BaNi$_2$P$_2$ (I4/mmm, No. 139) by r²SCAN => unit-cell parameter a 3.910 angstrom, unit-cell edge length c 12.01 angstrom, density 5.729 g/cc, mean nearest-neighbour distance 2.459 angstrom, shortest bond length from Ba to its first coordination sphere 3.370 angstrom, maximum distance from Ba to its first-shell neighbors 4.078 angstrom; vs observed: a = 3.947, c = 11.82 Å
TaWMo$_4$ (Cmmm, No. 65) by GGA-PBEsol => unit-cell parameter a 4.462 angstrom, b-axis length 9.482 angstrom, unit-cell edge length c 4.456 angstrom, density 13.19 g/cc, mean nearest-neighbour distance 2.722 angstrom
Ag$_2$ZrCl$_6$ (R$\bar{3}$, No. 148), +2% biaxial strain in the (0001) plane by r2SCAN+D3(BJ) => unit-cell parameter a 6.717 angstrom, unit-cell edge length c 17.23 angstrom, density 3.847 g/cc, mean nearest-neighbour distance 2.505 angstrom, shortest bond length from Zr to its first coordination sphere 2.478 angstrom, maximum distance from Zr to its first-shell neighbors 2.478 angstrom
ordered In$_{0.75}$Ga$_{0.25}$Sb$_{0.25}$As$_{0.75}$ (R3m, No. 160) by r²SCAN => unit-cell parameter a 4.324 angstrom, unit-cell edge length c 42.37 angstrom, density 5.523 g/cc, mean nearest-neighbour distance 2.599 angstrom
AuAl (P$\bar{6}$m2, No. 187) by r²SCAN => unit-cell parameter a 3.898 angstrom, unit-cell edge length c 2.814 angstrom, density 10.04 g/cc, mean nearest-neighbour distance 2.654 angstrom; vs observed: AuAl (monoclinic B31, P21/m): density 10.7 g/cm³
BSi2P (I-42d), at 8 GPa by r²SCAN => unit-cell parameter a 4.870 angstrom, unit-cell edge length c 9.670 angstrom, density 2.837 g/cc, mean nearest-neighbour distance 2.043 angstrom, shortest bond length from P to its first coordination sphere 2.252 angstrom, maximum distance from P to its first-shell neighbors 2.252 angstrom
TiV$_5$ (C2/m, No. 12) by r²SCAN => unit-cell parameter a 9.132 angstrom, b-axis length 4.193 angstrom, unit-cell edge length c 5.336 angstrom, density 6.040 g/cc, mean nearest-neighbour distance 2.553 angstrom, conventional unit cell angle β 125.5 °
SrNiF$_6$ (R$\bar{3}$m, No. 166) by r²SCAN => unit-cell parameter a 7.105 angstrom, unit-cell edge length c 6.626 angstrom, density 4.476 g/cc, mean nearest-neighbour distance 1.884 angstrom; vs observed: a = 7.074, c = 6.656 Å (diffraction)
MgHF (I2$_1$2$_1$2$_1$, No. 24) by r²SCAN => unit-cell parameter a 5.927 angstrom, b-axis length 6.035 angstrom, unit-cell edge length c 8.378 angstrom, density 0.982 g/cc, mean nearest-neighbour distance 1.819 angstrom, average distance from Mg to its 4 nearest neighbors 1.831 angstrom
ordered PbSe$_{0.8}$Te$_{0.2}$ (R$\bar{3}$m, No. 166), at 6 GPa by r²SCAN => unit-cell parameter a 4.279 angstrom, unit-cell edge length c 52.30 angstrom, density 8.890 g/cc, mean nearest-neighbour distance 3.009 angstrom, shortest bond length from Pb to its first coordination sphere 2.992 angstrom, maximum distance from Pb to its first-shell neighbors 3.133 angstrom
AlW$_4$ (I4/m, No. 87) by r²SCAN => unit-cell parameter a 7.015 angstrom, unit-cell edge length c 3.180 angstrom, density 16.18 g/cc, mean nearest-neighbour distance 2.686 angstrom
LiPN$_2$ (I$\bar{4}$2d, No. 122) by GGA-PBEsol => unit-cell parameter a 4.532 angstrom, unit-cell edge length c 7.244 angstrom, density 2.943 g/cc, mean nearest-neighbour distance 1.753 angstrom; vs observed: a = 4.575, c = 7.118 Å
ordered Si$_{0.5}$Sn$_{0.5}$ (P6$_3$mc, No. 186), -1.5% biaxial strain in the (0001) plane by HSE => unit-cell parameter a 4.182 angstrom, unit-cell edge length c 20.95 angstrom, density 4.609 g/cc, mean nearest-neighbour distance 2.575 angstrom, shortest bond length from Sn to its first coordination sphere 2.574 angstrom, maximum distance from Sn to its first-shell neighbors 2.607 angstrom
LiZrSe$_2$ (P$\bar{3}$m1, No. 164), +1.5% uniaxial strain along [0001] by r²SCAN => unit-cell parameter a 3.735 angstrom, unit-cell edge length c 6.767 angstrom, density 5.203 g/cc, mean nearest-neighbour distance 2.737 angstrom, shortest bond length from Li to its first coordination sphere 2.748 angstrom, maximum distance from Li to its first-shell neighbors 2.748 angstrom
BeCdGeS3O (P1), -2% biaxial strain in the (010) plane by r²SCAN => unit-cell parameter a 5.144 angstrom, b-axis length 5.614 angstrom, unit-cell edge length c 5.666 angstrom, density 3.970 g/cc, mean nearest-neighbour distance 1.937 angstrom, shortest bond length from Be to its first coordination sphere 1.567 angstrom
LiSeS7 (Cm) by rVV10 => unit-cell parameter a 10.47 angstrom, b-axis length 7.782 angstrom, unit-cell edge length c 5.291 angstrom, density 2.614 g/cc, mean nearest-neighbour distance 2.026 angstrom, conventional unit cell angle β 113.8 °
Ga3NAs2 (I-4m2), +0.5% biaxial strain in the (001) plane by r²SCAN => unit-cell parameter a 3.773 angstrom, unit-cell edge length c 15.60 angstrom, density 5.578 g/cc, mean nearest-neighbour distance 2.252 angstrom, shortest bond length from Ga to its first coordination sphere 2.111 angstrom, (001) out-of-plane strain -0.481 %
CeFeGe$_3$ (I4mm, No. 107), -1% uniaxial strain along [001] by r²SCAN => unit-cell parameter a 4.273 angstrom, unit-cell edge length c 9.790 angstrom, density 7.690 g/cc, mean nearest-neighbour distance 2.432 angstrom, shortest bond length from Ge to its first coordination sphere 2.233 angstrom, maximum distance from Ge to its first-shell neighbors 2.312 angstrom; vs observed: unstrained CeFeGe3 (BaNiSn3 type, I4mm): a = 4.337 Å
Mo$_2$TiSi$_3$ (Amm2, No. 38) by r²SCAN => unit-cell parameter a 4.552 angstrom, b-axis length 4.570 angstrom, unit-cell edge length c 8.187 angstrom, density 6.318 g/cc, mean nearest-neighbour distance 2.618 angstrom, shortest bond length from Mo to its first coordination sphere 2.590 angstrom
skippenite (Bi$_2$Se$_2$Te) (R$\bar{3}$m, No. 166), +0.75% biaxial strain in the (0001) plane by r2SCAN+D3(BJ) => unit-cell parameter a 4.264 angstrom, unit-cell edge length c 29.56 angstrom, density 7.528 g/cc, mean nearest-neighbour distance 2.948 angstrom, shortest bond length from Bi to its first coordination sphere 2.875 angstrom, maximum distance from Bi to its first-shell neighbors 3.239 angstrom; vs observed: unstrained Bi2Se2Te (skippenite, R-3m): density 7.94 g/cm³ (calculated from X-ray cell); unstrained Bi2Se2Te (tetradymite-type, R-3m): a = 4.183, c = 29.137 Å
Ti$_3$ReNi$_2$ (P4/mmm, No. 123) by r²SCAN => unit-cell parameter a 3.096 angstrom, unit-cell edge length c 8.741 angstrom, density 8.865 g/cc, mean nearest-neighbour distance 2.612 angstrom, average distance from Re to its 8 nearest neighbors 2.643 angstrom
Ti$_3$TaAl$_2$C$_2$ (P3m1, No. 156) by r²SCAN => unit-cell parameter a 3.053 angstrom, unit-cell edge length c 13.80 angstrom, density 6.001 g/cc, mean nearest-neighbour distance 2.304 angstrom
γ-GeSi$_2$N$_4$ by r²SCAN => unit-cell parameter a 7.888 angstrom, density 5.003 g/cc, mean nearest-neighbour distance 1.871 angstrom, shortest bond length from Si to its first coordination sphere 1.885 angstrom, maximum distance from Si to its first-shell neighbors 1.885 angstrom
SrZn$_2$GaGe (Fmm2, No. 42) by r²SCAN => unit-cell parameter a 6.072 angstrom, b-axis length 6.073 angstrom, unit-cell edge length c 10.86 angstrom, density 5.985 g/cc, mean nearest-neighbour distance 2.700 angstrom, average distance from Ga to its 5 nearest neighbors 2.562 angstrom